Simulation summary

Sn2O(SO4) [P-42_1c], (100) facet | r2SCAN | surface energy per unit area 0.30 J m⁻²
hexagonal CuS, (0001) facet | r2SCAN | surface energy per unit area 0.46 J m⁻²
Ba3HgFe4(SO4)8 [P-3] | r²SCAN+U (remark: the magnetic order is undecided) | maximum local moment m_max 4.07 μB | magnetisation μ_0M 0.11 T | energy gain of the FM state over the most stable alternative spin configuration -3 meV per magnetic atom
RbErO2 [R-3m], F at the O position (FO) | a hydrogen-like model (on r²SCAN's band mass) (remark: a hydrogen-like estimate; 4f levels left out) | depth of the deepest CTL from the closest band edge (HSE06 hybrid functional) 0.04 eV | HSE06 dopant donor ionization energy E_C − E_D 0.04 eV
CoBe4Si [F-43m] | r2SCAN | shear modulus of elasticity 146 GPa | elastic modulus (E) 338 GPa
V2O5 [C2/m] | r²SCAN+U+rVV10 | average volume per atom 13.0 Å³/atom; vs observed: V2O5 (Pmmn): volume = 12.65 Å³/atom (diffraction)
NaSiSe2 [P2/c] | r²SCAN+rVV10 | bulk modulus B_0 23 GPa
Re7CN2 [P-3m1] | r2SCAN | surface energy γ of the lowest-energy face in its most stable termination at the nitrogen-rich limit 1.35 J m⁻² | Φ (lowest-energy face, lowest-energy termination, N-rich limit) 6.81 eV